First-principles data

formula; space group; system; method; remark; result; experiment
Zr2Si; P63/mmc; -; r2SCAN+D3(BJ); -; cell volume per atom 18.6 Å3/atom; Zr2Si (I4/mcm): volume 19.29 Å³/atom (diffraction)
Li2CdSTe; P3m1; +3% biaxial strain in the (0001) plane; PBEsol; -; "hole effective mass (harmonic mean over directions) 0.448 m_e; energy relative to the unstrained structure 8.215 meV/atom; half-trace of the in-plane stress tensor (compression negative) 1.956 GPa"; -
PdPtB; P2/m; (001) in-plane biaxial strain of +1.5%; r2SCAN; -; "a 4.601 Å; cell length b 3.249 Å; c-axis lattice parameter 5.226 Å; D_calc 13.28 g/cm^3; mean distance to the closest neighbouring atom 2.121 Å; minimum distance from B to its nearest neighbors 2.095 Å"; -
SrAlB2O6; R-3; at 6 GPa; LDA; -; D(E) averaged from about 0.2 eV below to about 0.2 eV above EF 0.791 states/eV per atom; -
GaAlNSb; P2/m; -; PET-OMAD-S (machine-learned potential); -; heat of formation -0.09 eV per atom; -
MnFePt2Ni2; P2; -; PBEsol+DMFT; -; "largest long-lived d-shell local moment in the paramagnetic state 3.438 Bohr magnetons; largest unscreened (instantaneous) d-shell local moment 3.629 Bohr magnetons"; -
Sc4FeZn3; P4/mmm; -; PET-OMat-S (machine-learned potential); -; cell volume per atom 17.9 Å3/atom; -
Al4BAs4Sb; R3m; -; r2SCAN; -; heat of formation -0.26 eV per atom; -
W5Ni4; I4/mmm; -; PBEsol; -; cell volume per atom 13.3 Å3/atom; -
Ge4SiC; P3m1; at 5 GPa; PBEsol; -; cell volume per atom 17.4 Å3/atom; -
RbTiBr3; P63/mmc; (11-20) in-plane biaxial strain of -1.6%; r2SCAN; doubtful; near-EF spin polarization 78.98 %; -
HgS; P3121; -; r2SCAN; doubtful: it includes the strain energy of another functional's geometry; ΔE relative to P3221 179.3 meV/atom; -